SrCo3(P2O7)2 (P21/c): calculated and measured properties

Volume: calculated: r2SCAN+U 11.63 Å³/atom | expt.: 11.52 Å³/atom (293 K, diffraction)